DFT results

DFT (PBE) predicts that tetragonal CrN in I4/mmm, no. 139 (remark: doubtful) has an electronic DOS in a window of about ±0.4 eV centered on the Fermi energy of 0.538 states/eV per atom.
r2SCAN meta-GGA gives orthorhombic Nb7MoN8 in Pmm2, no. 25 ((010) in-plane biaxial strain of +2.4%) a longest N bond length in the first coordination shell of 2.248 Å and an out-of-plane strain normal to (010) of -1.254 %.
rev-vdW-DF2 predicts that trigonal CuWS3Se in P3m1, no. 156 (at 3 GPa) has an electronic DOS in a window of about ±0.2 eV centered on the Fermi energy of 0.622 states/eV per atom.
AM05 predicts that Ti3NiSi4 in Pm (+1.5% biaxial strain in the (001) plane) has an electronic DOS in a window of about ±0.2 eV centered on the Fermi energy of 0.493 states/eV per atom.
DFT (PBE) gives a two-dimensional structure of ZnSc2Se4 an electron affinity (EA) of 4.36 eV.
AM05 gives rhombohedral Hf2Ti2CN3 in R3m, no. 160 ((0001) in-plane biaxial strain of +1%) an electronic DOS in a window of about ±0.2 eV centered on the Fermi energy of 0.372 states/eV per atom.
r2SCAN meta-GGA predicts that tetragonal Hg4SeTe3 in P-4m2, no. 115 has a ΔHf of -0.20 eV per atom.
SevenNet-0 (machine-learned potential) predicts that tetragonal KNaTa2O6 in P4/mmm, no. 123 has a shear modulus (VRH average) of 105.9 GPa, a Young's modulus (Voigt–Reuss–Hill average) of 267.8 GPa, a C11 of 409.2 GPa, a C12 of 80.99 GPa, a C13 of 77.97 GPa and a C33 of 410.1 GPa.
DFT-LDA gives a sheet of InGaTe2 (remark: doubtful) an electron affinity (EA) of 4.14 eV.
r2SCAN meta-GGA gives orthorhombic InGaSb2 in C222, no. 21 an a of 3.161 Å, a b-axis length of 8.023 Å, a length of lattice vector c of 8.066 Å, a ρ of 6.949 g/cm³, a mean distance to the closest neighbouring atom of 2.904 Å and a smallest separation between any gallium atom and another atom of 2.854 Å.
DFT (PBEsol) predicts that VCo2NiSi2 in P21/m has a ΔHf of -0.58 eV per atom.
PET-OMAD-S+D3(BJ) (machine-learned potential) gives InGa3Al2N6 in P3m1 (-1.5% biaxial strain in the (0001) plane) a strain energy of 6.474 meV per atom and a direction-averaged in-plane stress σip (positive for tension) of -6.143 GPa.
Measurements on NiSi (Pnma) find a volume of 12.15 Å³/atom (diffraction). SevenNet-l3i5 (machine-learned potential) predicts that NiSi in P63/mmc has a mean atomic volume of 12.6 Å³/atom.
DFT (PBEsol) predicts that Li2VOsO6 in R3 (on the lattice of Li2NbOsO6) has an electronic DOS in a window of about ±0.2 eV centered on the Fermi energy of 0.530 states/eV per atom.
MS2 predicts that TaNbO5 in Pmn21 has a hole conductivity effective mass (directional harmonic mean) of 2.268 m0.
MACE-MPA-0 (machine-learned potential) predicts that tetragonal MnCo2Ni in P4/mmm, no. 123 has a compression modulus of 171 GPa.
PET-OMat-S+D3(BJ) (machine-learned potential) predicts that InGaP2 in P3m1 (+3% biaxial strain in the (0001) plane) has a mean atomic volume of 23.9 Å³/atom.
rev-vdW-DF2 predicts that CoNiGeSi in P21 (-1% biaxial strain in the (001) plane) has a calculated band gap of 0.00 eV.
DFT (PBE) predicts that trigonal Sr2In2GaPb in P3m1, no. 156 (remark: doubtful) has an a of 4.816 Å and a length of lattice vector c of 9.426 Å.
DFT (PBE) gives trigonal CaCd2As2 in P-3m1, no. 164 ((0001) in-plane biaxial strain of +1.5%) (remark: without LO-TO splitting) an ω_max(Γ) of 174 cm^-1.
When Cd2AuAg (Fm-3m) is measured, the volume is 18.35 Å³/atom (diffraction). DFT (PBE) predicts that cubic Cd2AuAg in Fm-3m, no. 225 has a mean atomic volume of 19.4 Å³/atom.
DFT (PBEsol) gives hexagonal BaPtSb in P-6m2, no. 187 an electronic DOS in a window of about ±0.2 eV centered on the Fermi energy of 0.679 states/eV per atom, a direction-averaged Drude plasma frequency of 4.223 eV, an unscreened plasma energy in the basal plane of 5.023 eV, a c-axis Drude plasma frequency of 1.746 eV, a ρ0λ averaged over transport directions of 17.07 10⁻¹⁶ Ω m² and a basal-plane ρλ of 12.73 10⁻¹⁶ Ω m².
Experimentally, ZnSiO3 (phase not stated) has a formation enthalpy of -306.95 kcal/mol (298 K). DFT (PBEsol) predicts that orthorhombic ZnSiO3 in Ibam, no. 72 has a ΔHf of -2.30 eV per atom.
PET-OMat-S (machine-learned potential) gives cubic Hg2AuBi in F-43m, no. 216 a ΔHf of 0.15 eV per atom.
SevenNet-0 (machine-learned potential) gives hcp Ag ((11-20) in-plane biaxial strain of -0.75%) a strain energy of 0.544 meV per atom and a direction-averaged in-plane stress σip (positive for tension) of -0.640 GPa.
GFN1-xTB (tight binding) gives monoclinic Ge5Si6C5 in Cm, no. 8 an electronic DOS in a window of about ±0.4 eV centered on the Fermi energy of 0.128 states/eV per atom.
DFT (PBEsol) predicts that monoclinic Cd3Hg3SeTe5 in Cm, no. 8 (+2% [100] uniaxial strain) has a strain energy of 1.531 meV per atom and a stress along the uniaxial loading direction (positive for tension) of 0.791 GPa.
HSE06 hybrid DFT gives trigonal PbSi7C8 in P3m1, no. 156 a calculated minimum direct band gap of 1.653 eV.
Experimentally, SiO2 (amorphous) has an electron mass of 0.5 m_e (film, tunnelling effective mass, thermally grown thin oxide, Fowler-Nordheim tunnelling). DFT (PBEsol) gives hexagonal SiO2 in P6422, no. 181 ((0001) in-plane biaxial strain of +3%) an average electron effective mass of 0.52 m0.
DFT (PBEsol) predicts that CuPt-ordered In2PAs in R3m has an a of 4.227 Å, a length of lattice vector c of 20.73 Å, a ρ of 5.211 g/cm³ and a mean distance to the closest neighbouring atom of 2.568 Å.
In experiments on unstrained ZnSe (zincblende, F-43m), the hole mass is 0.6 m_e (300 K). DFT (PBEsol) gives rhombohedral ZnSe in R3m, no. 160 ((0001) in-plane biaxial strain of +1.5%) a hole conductivity effective mass (directional harmonic mean) of 0.223 m0, a strain energy of 3.726 meV per atom and a direction-averaged in-plane stress σip (positive for tension) of 1.873 GPa.
Experiment gives GeO2 (P42/mnm) a volume of 9.20 Å³/atom (diffraction). DFT (PBE) gives tetragonal GeO2 in I41/amd, no. 141 a mean atomic volume of 10.8 Å³/atom.